Calculated properties

monoclinic PbSeO4, neutral vacant Pb site, vs. pure elements, 24 atoms/cell by DFT-LDA (remark: doubtful: it includes the strain energy of another functional's geometry) -> energy of formation 6.38 eV
ZrSSe (Pnma), neutral F at an interstitial site, vs. pure elements, 24 atoms/cell by PET-MAD-S 1.6 (machine-learned potential) -> energy of formation -2.91 eV
YAlN2(010) slab (Pna21), film thickness 3.5 Å by sX-LDA -> theoretical smallest valence-to-conduction band gap at the same k-point 2.127 eV
Ti4N3 (R-3m) by HSE06 hybrid DFT -> theoretical band gap Eg 0.00 eV
Sr2PdZn5 (P21/m), Ni substituting for Zn (3-fold site), 1 in 20 by DFT (PBEsol) -> length of lattice vector a 4.446 angstrom, lattice parameter b 9.064 angstrom, cell length c 8.348 angstrom, average nearest-neighbor distance at the 3-coordinate dopant site 2.517 angstrom, relative change in volume per atom -1.215 %
CrCu7 (Fm-3m), Li substituting for Cu (next to 2 Cr and 10 Cu), 1 in 28 by r2SCAN meta-GGA -> average DOS within approximately ±0.4 eV of the Fermi level 0.319 states/eV per atom, spin polarisation near the Fermi level -9.07 %, net magnetic moment of the simulation cell (spin only) 16.91 μ_B, maximum local spin moment 3.601 μ_B
Co2NiCuAl4 (Amm2), In substituting for Al (site 1 of 2), 1 in 16 by GAM -> average DOS within approximately ±0.4 eV of the Fermi level 0.564 states/eV per atom
SrZn2AlSi(100) slab (I4mm), film thickness 4.2 Å by DFT (PBEsol) -> specific surface energy 1.00 J m⁻²
Fe3Ge (Fm-3m) by HSE06 hybrid DFT (remark: doubtful) -> net magnetic moment of the simulation cell (spin only) 33.27 μ_B
ScAuAl (P-62c) by r2SCAN meta-GGA -> length of lattice vector a 7.131 angstrom, cell length c 7.536 angstrom, ρ 8.072 g/cm³, nearest-neighbor distance averaged over all atoms 2.717 angstrom, mean bond length at the Au site for 9-fold coordination 2.780 angstrom; vs experiment: a = 7.229, c = 7.242 Å (single crystal, 295 K, single-crystal X-ray diffraction)
4H-NbSe2 (P-6m2), Cd substituting for Nb (site 3 of 3), 1 in 12 by r2SCAN+D3(BJ) -> energy of substitution 3.30 eV
NbRhCu4 (F-43m) by r2SCAN meta-GGA -> length of lattice vector a 6.726 angstrom